{"compound": "AgPb4V3O12 (11-20) surface", "space_group": "P-3", "method": "DFT-r2SCAN", "γ_surf [J m⁻²]": 0.4}
{"compound": "Zr2TaSi2", "space_group": "Immm", "method": "DFT-r2SCAN", "cell volume per atom [A^3/atom]": 18}
{"compound": "LiCdGaO3 (0001) surface", "space_group": "R-3m", "method": "r2SCAN+rVV10", "γ_surf [J m⁻²]": 0.2}
{"compound": "MgZn2Mo2O9", "space_group": "P2_1/m", "method": "DFT-r2SCAN", "bulk modulus [GPa]": 48}
{"compound": "TiO2", "space_group": "C2/m", "measured": "TiO2 (phase not stated): density = 4.17 g/cm³, cohesive energy = 1913 kJ/mol (atomisation enthalpy at 298 K)", "method": "DFT-r2SCAN", "theoretical density [g/cm^3]": 3.81, "formation energy ΔEcp relative to the most competing phases [meV/atom]": 12, "cohesion energy [eV/atom]": 6.77}
{"compound": "Hf3Hg2B4", "space_group": "P-3m1", "method": "DFT-r2SCAN", "Wulff-averaged surface energy [J m⁻²]": 1.59, "fractional area of the dominant set of symmetry-equivalent faces on the Wulff polyhedron [%]": 44, "equilibrium crystal shape (ECS) flatness": 1.96, "Wulff shape elongation": 1, "Wulff shape sphericity Ψ": 0.86, "formation energy at a particle size of 5 nm [eV/atom]": -0.543}
{"compound": "calcium-ferrite-type CaGa2O4", "method": "r2SCAN's bands and phonons, by Fröhlich's formula", "Fröhlich parameter max(αe, αh) with r²SCAN phonons": 4.9}
{"compound": "Hf4ReOs3", "space_group": "Im-3m", "method": "DFT-r2SCAN", "theoretical density [g/cm^3]": 17.85, "formation energy ΔEcp relative to the most competing phases [meV/atom]": 2, "cohesion energy [eV/atom]": 7.85, "DOS at EF [per eV per atom]": 0.31}
{"compound": "Ba2AuN", "space_group": "R-3m", "method": "DFT-HSE06", "calculated Eg [eV]": 1.1}
{"compound": "Ga2SbP", "space_group": "Pna2_1", "method": "r2SCAN+rVV10", "calculated Eg [eV]": 1.1}
{"compound": "La3CmW6O24", "space_group": "P1", "method": "DFT-r2SCAN", "cell volume per atom [A^3/atom]": 15}
{"compound": "W3MoS8", "space_group": "P-6m2", "method": "DD-r2SCANH with spin-orbit coupling", "offset of the lowest direct gap above the band gap computed with DD-r²SCANH [eV]": 0.40}
{"compound": "Ni2CuGe3", "space_group": "P63/mcm", "method": "DFT-HSE06", "calculated Eg [eV]": 0.0}
{"compound": "HfCl2", "space_group": "P63/mmc", "system": "(0001) surface", "method": "r2SCAN+D4", "VBM depth below vacuum [eV]": 3.8}
{"compound": "TiFe3Co8Ge4", "space_group": "Pm-3m", "method": "DFT-r2SCAN", "modulus of rigidity (G) [GPa]": 102, "E-modulus [GPa]": 263}
{"compound": "TaSe3", "space_group": "P2_1/m", "method": "r2SCAN+rVV10", "theoretical density [g/cm^3]": 7.94, "formation energy ΔEcp relative to the most competing phases [meV/atom]": -52, "cohesion energy [eV/atom]": 4.87, "DOS at EF [per eV per atom]": 0.15}
{"compound": "α-AlO(OH)", "measured": "volume = 7.37 Å³/atom (diffraction)", "method": "r2SCAN+D4", "cell volume per atom [A^3/atom]": 7}
{"compound": "spinel MnO2", "measured": "MnO2 (β, P42/mnm): formation enthalpy = -520 kJ/mol (298.15 K)", "method": "r2SCAN+U", "E_form [eV/atom]": -1.8}
{"compound": "Co8Au", "space_group": "I4/mmm", "method": "DFT-r2SCAN", "Wulff shape elongation": 1.08, "equilibrium crystal shape (ECS) flatness": 1, "fractional area of the dominant set of symmetry-equivalent faces on the Wulff polyhedron [%]": 40, "Wulff-averaged surface energy [J m⁻²]": 2.11, "formation energy at a particle size of 5 nm [eV/atom]": 0.283, "Wulff shape sphericity Ψ": 0.95}
{"compound": "Co2ScAl3O8", "space_group": "P2_1", "method": "r2SCAN+U", "theoretical density [g/cm^3]": 4.39, "formation energy ΔEcp relative to the most competing phases [meV/atom]": 73}
{"compound": "Zn2PCl", "space_group": "I-42d", "method": "DFT-HSE06", "calculated Eg [eV]": 3.0}
{"compound": "CsTiTa2S6 (0001) surface", "space_group": "P6_3/mcm", "method": "DFT-r2SCAN", "workfunction [eV]": 1.4}
{"compound": "KPbCl3", "space_group": "Pnma", "method": "r2SCAN+rVV10", "theoretical density [g/cm^3]": 3.82, "cohesion energy [eV/atom]": 3.37}
{"compound": "Be4ZrN4", "space_group": "C2/c", "method": "DFT-r2SCAN", "modulus of rigidity (G) [GPa]": 124, "E-modulus [GPa]": 307}
{"compound": "Ni3Ga4Si3", "space_group": "Im-3m", "method": "DFT-r2SCAN", "cell volume per atom [A^3/atom]": 14}
{"compound": "Ba2PbHfO6", "space_group": "Fm-3m", "method": "DFT-r2SCAN", "cell volume per atom [A^3/atom]": 15}
{"compound": "GeSi4H2Br", "space_group": "C2/m", "method": "r2SCAN+rVV10", "bulk modulus [GPa]": 25}
{"compound": "KZr3O2N2", "space_group": "R-3m", "method": "DFT-r2SCAN", "modulus of rigidity (G) [GPa]": 90.3, "E-modulus [GPa]": 228}
{"compound": "Li7Cu(SO4)4·4H2O", "space_group": "P1", "method": "derived from HSE06, and from the study of self-trapping (r2SCAN, with the carrier's self-interaction removed)", "calculated Eg − STH level depth [eV]": 1.78}
{"compound": "Co16MoO4(TeO6)4(TeO3)3", "space_group": "P1", "method": "r2SCAN+U+rVV10", "magnetic moment [μB/atom]": 0.0}
{"compound": "CuSiB6", "space_group": "Cmce", "method": "DFT-r2SCAN", "magnetic moment [μB/atom]": 0.0}
{"compound": "Mg3Sc10N12", "space_group": "R3", "method": "DFT-r2SCAN", "modulus of rigidity (G) [GPa]": 129, "E-modulus [GPa]": 310}